## ZrSSe, isolated sheet
DFT-HSE06 results
theoretical smallest direct gap: 2.050 eV

## Co2Fe2HfY [Imm2]
DFT-PBEsol results
remark: doubtful: it includes the strain energy of another functional's geometry
energy of formation: -0.23 eV/atom

## ZnCoS2 [Cm]
DFT-PBEsol results
mean distance from the S site to its 4 nearest neighbours: 2.251 Å

## ordered CdS0.6Se0.4 [I-4m2]
Stillinger-Weber (force field) results
shear modulus (Hill average): 36.92 GPa
Young's modulus (Hill average): 91.36 GPa
elastic constant C11: 109.8 GPa
elastic constant C12: 26.47 GPa
elastic constant C13: 37.47 GPa
elastic constant C33: 98.99 GPa

## RuNi4Si10 [R-3m]
revPBE results
density of states within about 0.4 eV of the Fermi level: 0.299 states/eV per atom

## Si3GeO8 [Pmmm], +0.5% uniaxial strain along [100]
PBE0@PBE results
theoretical smallest direct gap: 6.822 eV

## BiMn [P6_3/mmc], pressure: 1.5 GPa
DFT-PBEsol results
net moment: 1.65 μB/atom
measured: BiMn (NiAs type, P63/mmc) at ambient pressure: saturation moment per atom = 1.98 μB (annealed above 200 C)

## GaAlN2 [R3m], -1.5% uniaxial strain along [11-20]
DFT-PBEsol results
volume: 10.8 Å³/atom

## vacancy-ordered double perovskite SnK2Br6 [Fm-3m]
DFT-r2SCAN results
lattice constant a: 10.63 Å
density: 3.734 g/cm³
mean distance to the nearest neighbour: 2.870 Å
shortest distance from Br to its first shell of neighbours: 2.616 Å
longest distance from Br to its first shell of neighbours: 2.616 Å
measured: a = 10.5 Å (J1_1 (K2PtCl6 type), diffraction); SnK2Br6 (phase not stated): density = 3.783 g/cm³

## HgCs2GeBr6 [P4/mmm], (001)-plane biaxial strain: -3%, cell clamped out of plane
DFT-PBEsol results
mean distance to the nearest neighbour: 2.884 Å
shortest distance from Hg to its first shell of neighbours: 2.664 Å
longest distance from Hg to its first shell of neighbours: 2.958 Å

## SnCs2ICl5 [I4mm], under biaxial strain of +3% in the (100) plane
GLLB-SC results
hole mass (harmonic mean over directions): 1.538 m_e

## In2GaAlO6 [Cm], +1.6% uniaxial strain along [010], other dimensions held
DFT-PBE results
mean electron mass: 0.22 m_e

## ordered PtS0.5Te0.5, isolated sheet, uniaxial strain of +1% parallel to the shortest primitive vector
DFT (LDA) results
density of states within about 0.2 eV of the Fermi level: 0.552 states/eV per atom
energy relative to the unstrained cell: 0.366 meV/atom
uniaxial stress, positive in tension: 0.426 N/m

## ZrCd2 [I4/mmm], -3% biaxial strain in the (001) plane
DFT-PBEsol results
lowest optical phonon at the zone centre (negative if imaginary): 88.97 cm⁻¹

## MgPbO2 [P4mm]
r2SCAN+D3(BJ) results
mean electron mass: 0.54 m_e

## ordered Hf0.5Ti0.5O2 [I-4m2]
PBE+U results
theoretical smallest direct gap: 2.890 eV

## Zr2LaNaO6 [P4/mmm], pressure: 4 GPa
MACE-MPA-0 (machine-learned potential) results
volume: 14.0 Å³/atom

## ordered Ge0.25Sn0.75O2 [P2/m]
optB88-vdW results
hole mass (harmonic mean over directions): 2.047 m_e

## AlGa3N4 [P3m1], -2.25% uniaxial strain along [11-20], other dimensions held
DFT-PBEsol results
mean distance to the nearest neighbour: 1.909 Å
shortest distance from Ga to its first shell of neighbours: 1.920 Å
longest distance from Ga to its first shell of neighbours: 1.949 Å

## PbO, sheet, +3% uniaxial strain in its plane, at right angles to a shortest lattice vector, other dimensions held
DFT-PBE results
mean distance to the nearest neighbour: 2.356 Å
height between the outermost atoms: 2.346 Å
shortest distance from Pb to its first shell of neighbours: 2.356 Å
longest distance from Pb to its first shell of neighbours: 2.376 Å

## Ni4CdCaO8 [F-43m]
revPBE results
theoretical band gap: 0.00 eV

## TiTaCo6 [P4/mmm]
EAM (force field) results
volume: 12.5 Å³/atom

## SnGeS2Te2 [Pm], at 3 GPa
PBE+D3 results
volume: 23.9 Å³/atom

## EuGd2O3 [Imm2], under uniaxial strain of +4.5% in the [100] direction, other dimensions fixed
DFT-PBE results
mean distance to the nearest neighbour: 2.327 Å
shortest distance from Gd to its first shell of neighbours: 2.283 Å
longest distance from Gd to its first shell of neighbours: 2.364 Å

## CuAgBr2 [P-4m2]
SevenNet-0+D3(BJ) (machine-learned potential) results
volume: 25.6 Å³/atom

## In3Ge [Fm-3m]
DFT-PBEsol results
volume: 23.6 Å³/atom

## orthorhombic FeTe2, uniaxial strain ∥ [010]: +2%
PET-OMat-S (machine-learned potential) results
volume: 21.6 Å³/atom
measured: unstrained FeTe2 (Pnnm): volume = 21.44 Å³/atom (diffraction)

## cubic WMgSr2O6
HSEsol results
theoretical smallest direct gap: 4.248 eV
measured: WMgSr2O6 (I4/m): optical gap = 3.6 eV (onset of absorption, approximate)

## PbNa2O2 [P2_12_12_1]
DFT-PBEsol results
mean electron mass: 0.98 m_e

## Al2CuAg [Pmmm]
DFT-PBEsol results
volume: 14.6 Å³/atom

## WReO6 [P4/mmm], at 9 GPa
DFT-PBE results
change in volume: -3.463 %

## Si8C5Ge3 [Pm], pressure: 5 GPa
DFT-r2SCAN results
longest distance from Si to its first shell of neighbours: 1.944 Å
change in volume: -3.417 %